DFT results

* HgCdSTe (R3m): PBEsol (remark: doubtful) elastic constant C44 11.74 GPa, Poisson's ratio (Hill average) 0.380, longitudinal speed of sound in a polycrystal 3.106 km/s, transverse speed of sound in a polycrystal 1.365 km/s, elastic Debye temperature 148.4 K
* wurtzite InN (P63mc): PBE (remark: doubtful) elastic constant C44 46.72 GPa, Poisson's ratio (Hill average) 0.313, Vickers hardness (empirical estimate) 7.985 GPa, longitudinal speed of sound in a polycrystal 5.388 km/s, transverse speed of sound in a polycrystal 2.811 km/s, elastic Debye temperature 371.7 K [experimental value: nanoindentation hardness = 8.8 GPa (295 K, nanoindentation on the basal faces), Debye temperature = 660 K (298 K); InN (P63mc): C44 = 55 GPa (film, grazing-incidence inelastic x-ray scattering)]
* SnCoAg (I4/mmm): PET-OMat-S (machine-learned potential) elastic constant C44 24.01 GPa, Poisson's ratio (Hill average) 0.379
* fcc gold: r2SCAN elastic constant C44 26.72 GPa, Poisson's ratio (Hill average) 0.442, longitudinal speed of sound in a polycrystal 3.119 km/s, transverse speed of sound in a polycrystal 1.006 km/s, elastic Debye temperature 131.2 K [experimental value: C44 = 42 GPa (cubic, single crystal, 296.5 K), Poisson's ratio = 0.423 (polycrystal, static optical interferometry), longitudinal speed of sound = 3240 m/s (293 K, hard drawn), transverse speed of sound = 1.2 km/s (polycrystal, 295 K), Debye temperature = 165 K (fcc, 0 K, calorimetric)]
* Cd4HgTe5 (I-4): Stillinger-Weber (force field) elastic constant C44 22.24 GPa, Poisson's ratio (Hill average) 0.308, longitudinal speed of sound in a polycrystal 3.273 km/s, transverse speed of sound in a polycrystal 1.724 km/s, elastic Debye temperature 177.2 K
* HfZr2CN2 (P3m1): PET-OMAD-S (machine-learned potential) elastic constant C44 176.5 GPa
* CuNi2Co (P-6m2): PET-OMat-S (machine-learned potential) elastic constant C44 66.18 GPa, Poisson's ratio (Hill average) 0.306, longitudinal speed of sound in a polycrystal 5.659 km/s, transverse speed of sound in a polycrystal 2.991 km/s, elastic Debye temperature 447.2 K
* HgZnSTe (P3m1): PBEsol elastic constant C44 13.47 GPa, Poisson's ratio (Hill average) 0.371, longitudinal speed of sound in a polycrystal 3.206 km/s, transverse speed of sound in a polycrystal 1.453 km/s, elastic Debye temperature 163.6 K
* In2PSb (P-4m2): MACE-MPA-0+D3(BJ) (machine-learned potential) elastic constant C44 26.92 GPa, Poisson's ratio (Hill average) 0.346, Vickers hardness (empirical estimate) 2.786 GPa, longitudinal speed of sound in a polycrystal 3.852 km/s, transverse speed of sound in a polycrystal 1.870 km/s, elastic Debye temperature 201.2 K
* In4TeSe2S (P3m1): SevenNet-l3i5+D3(BJ) (machine-learned potential) elastic constant C44 6.54 GPa
* fcc palladium: SCAN elastic constant C44 65.60 GPa, Poisson's ratio (Hill average) 0.397, longitudinal speed of sound in a polycrystal 4.591 km/s, transverse speed of sound in a polycrystal 1.897 km/s, elastic Debye temperature 260.0 K [experimental value: C44 = 71.7 GPa (single crystal), Poisson's ratio = 0.393 (polycrystal, static optical interferometry), longitudinal speed of sound = 4.68 km/s, transverse speed of sound = 1900 m/s (fcc), Debye temperature = 274 K (fcc)]
* MoWN2 (P-3m1): SevenNet-l3i5 (machine-learned potential) elastic constant C44 108.8 GPa, Poisson's ratio (Hill average) 0.330, longitudinal speed of sound in a polycrystal 6.251 km/s, transverse speed of sound in a polycrystal 3.149 km/s, elastic Debye temperature 483.2 K
* Ga2Cu9Au (P3m1): SevenNet-l3i5 (machine-learned potential) elastic constant C44 27.80 GPa
* Al2PAs (P-4m2): PET-OMAD-S (machine-learned potential) elastic constant C44 50.19 GPa, Poisson's ratio (Hill average) 0.284, Vickers hardness (empirical estimate) 5.811 GPa, longitudinal speed of sound in a polycrystal 6.444 km/s, transverse speed of sound in a polycrystal 3.541 km/s, elastic Debye temperature 421.8 K
* LiFeO2 (R-3m): MACE-MPA-0 (machine-learned potential) (remark: doubtful: the cell is unstable against strain in DFT) elastic constant C44 38.06 GPa, Poisson's ratio (Hill average) 0.277, longitudinal speed of sound in a polycrystal 6.963 km/s, transverse speed of sound in a polycrystal 3.865 km/s, elastic Debye temperature 599.0 K [experimental value: LiFeO2 (alloy, Fm-3m): Debye temperature = 592 K (calorimetric, T³ term of low-temperature heat capacity)]
* Al3NiRhRu (P4mm): PET-OMat-S (machine-learned potential) elastic constant C44 105.8 GPa, Poisson's ratio (Hill average) 0.261, longitudinal speed of sound in a polycrystal 6.577 km/s, transverse speed of sound in a polycrystal 3.741 km/s, elastic Debye temperature 525.6 K
* Sn4Te3Se (R3m), keeping the Ge4Te3Se lattice: PBEsol elastic constant C44 79.60 GPa, Poisson's ratio (Hill average) 0.354, longitudinal speed of sound in a polycrystal 4.197 km/s, transverse speed of sound in a polycrystal 1.996 km/s, elastic Debye temperature 227.6 K
* Fe4CoPd5 (P4/mmm): PET-OMat-S (machine-learned potential) elastic constant C44 96.88 GPa, Poisson's ratio (Hill average) 0.274, longitudinal speed of sound in a polycrystal 4.942 km/s, transverse speed of sound in a polycrystal 2.756 km/s, elastic Debye temperature 381.9 K
* FeVO3 (R3): PET-OMat-S (machine-learned potential) elastic constant C44 68.77 GPa, Poisson's ratio (Hill average) 0.335, longitudinal speed of sound in a polycrystal 7.493 km/s, transverse speed of sound in a polycrystal 3.737 km/s, elastic Debye temperature 567.6 K
* In8Se5S3 (P3m1): MACE-MPA-0+D3(BJ) (machine-learned potential) elastic constant C44 11.03 GPa
* CoBa2HgO4 (P4/mmm): MACE-MPA-0 (machine-learned potential) elastic constant C44 16.44 GPa
* LiBaTeF (P4/nmm): SevenNet-l3i5 (machine-learned potential) elastic constant C44 19.16 GPa, Poisson's ratio (Hill average) 0.280, longitudinal speed of sound in a polycrystal 3.362 km/s, transverse speed of sound in a polycrystal 1.857 km/s, elastic Debye temperature 209.7 K
* ZrSi (Fm-3m): rVV10 elastic constant C44 23.05 GPa
* Al3SbAs2 (P3m1), keeping the Ga3SbAs2 lattice: SevenNet-0 (machine-learned potential) elastic constant C44 21.88 GPa, Poisson's ratio (Hill average) 0.314, longitudinal speed of sound in a polycrystal 4.846 km/s, transverse speed of sound in a polycrystal 2.523 km/s, elastic Debye temperature 284.9 K
* InSc2N3 (P-3m1): PET-MAD-S 1.6 (machine-learned potential) elastic constant C44 107.0 GPa, Poisson's ratio (Hill average) 0.227, longitudinal speed of sound in a polycrystal 7.915 km/s, transverse speed of sound in a polycrystal 4.703 km/s, elastic Debye temperature 683.1 K
* ZnPbSe2 (P3m1): optB88-vdW elastic constant C44 -7.02 GPa
* Al2IrRh (P4/mmm): PET-OMat-S (machine-learned potential) elastic constant C44 115.9 GPa, Poisson's ratio (Hill average) 0.299, longitudinal speed of sound in a polycrystal 5.630 km/s, transverse speed of sound in a polycrystal 3.015 km/s, elastic Debye temperature 419.9 K
* In6P5N (P31m): MACE-MPA-0 (machine-learned potential) elastic constant C44 24.46 GPa, Poisson's ratio (Hill average) 0.327, Vickers hardness (empirical estimate) 4.215 GPa, longitudinal speed of sound in a polycrystal 4.712 km/s, transverse speed of sound in a polycrystal 2.389 km/s, elastic Debye temperature 275.4 K
* PbHfBa2O6 (P4/mmm): SevenNet-l3i5 (machine-learned potential) elastic constant C44 69.26 GPa
* Al5As2Sb3 (R3m): PET-OMat-S (machine-learned potential) elastic constant C44 28.01 GPa, Poisson's ratio (Hill average) 0.261, Vickers hardness (empirical estimate) 4.702 GPa, longitudinal speed of sound in a polycrystal 4.953 km/s, transverse speed of sound in a polycrystal 2.816 km/s, elastic Debye temperature 308.8 K
* Zn3CdMgTe5 (R3m): PET-OMat-S (machine-learned potential) elastic constant C44 14.13 GPa
* Al4NiCoPt2 (P4/mmm): PET-OMat-S (machine-learned potential) elastic constant C44 96.14 GPa, Poisson's ratio (Hill average) 0.339, longitudinal speed of sound in a polycrystal 5.170 km/s, transverse speed of sound in a polycrystal 2.550 km/s, elastic Debye temperature 359.1 K